| Formula | Space group | System | Functional | Mean atomic volume [A^3/atom] | expt. |
|---|---|---|---|---|---|
| Pb2Pd | I4/mmm | - | optB88-vdW | 25.5 | Pb2Pd (I4/mcm): volume 22.95 Å³/atom (diffraction) |
| GeSi4C5 | I-4 | - | PBEsol | 10.6 | - |
| tricesium bismuthide (Cs3Bi) | Fm-3m | - | PBEsol | 48.6 | - |
| Si2GeSn | Pm | - | GFN1-xTB (tight binding) | 23.5 | - |
| W2Ni2CS | Pmn21 | - | PBE | 12.1 | - |
| AlSb | Cm | started as Cm | PBEsol | 23.1 | AlSb (F-43m): volume 28.86 Å³/atom (diffraction) |
| eta-Cu2In | P63/mmc | - | PBE | 15.5 | - |
| Pt3IrSi4 | Pm | +1.5% biaxial strain in the (001) plane | PBE | 15.3 | - |
| B2 CoFe | Pm-3m | at 3 GPa | LDA | 10.4 | CoFe (Pm-3m) at ambient pressure: volume 11.66 Å³/atom (diffraction) |
| CaF2-type nickel disilicide | - | +2.4% uniaxial strain along [001] | RPBE | 13.7 | unstrained NiSi2 (Fm-3m): volume 13.17 Å³/atom (diffraction) |
| FeB-type TiSi | Pnma | at 5 GPa | PBEsol | 14.1 | - |
| Pt3Se4Te2 | C2/m | at 1 GPa | PBE | 22.6 | - |
| Ti3W2Al11 | P4mm | - | PBEsol | 15.2 | - |
| Zr4InAlN2 | P-6m2 | +2% biaxial strain in the (0001) plane | PBEsol | 17.0 | - |
| Mo4SeTe7 | P3m1 | +1.5% biaxial strain in the (0001) plane | rev-vdW-DF2 | 25.3 | - |
| Lu2Ge2O5 | P-3m1 | at 4.5 GPa | r²SCAN | 13.4 | - |
| MoReS4 | R3m | at 3 GPa | rev-vdW-DF2 | 16.7 | - |
| BAl7N8 | Pm | - | PET-OMAD-S+D3(BJ) (machine-learned potential) | 9.7 | - |
| Fe3Co4 | R-3m | - | MEAM (force field) | 11.5 | - |
| MoAg | Cmmm | - | AM05 | 15.8 | - |
| NbNiSi4 | F222 | at 2 GPa | PBE | 13.7 | - |
| CdHgTe2 | P4/mmm | - | PBEsol | 26.9 | - |
| PtPdGeSi | Pmn21 | - | SevenNet-0 (machine-learned potential) | 16.0 | - |
| Mg2ZnPd | Fm-3m | - | PBE | 16.8 | - |